DFT results

Calculations on antifluorite Na2Se (ε_[001] = -1%, uniaxial) with MS2 yield a volume of 25.7 Å³ per atom. In the lab, unstrained Na2Se (Fm-3m) shows a volume of 26.31 Å³/atom (diffraction). With PBE+D3(BJ), we obtain for BiSb3S2Te4 in Cm (+0.8% uniaxial strain along [100]) an energy relative to the unstrained cell of 0.183 meV/atom and a uniaxial stress, positive in tension of 0.258 GPa.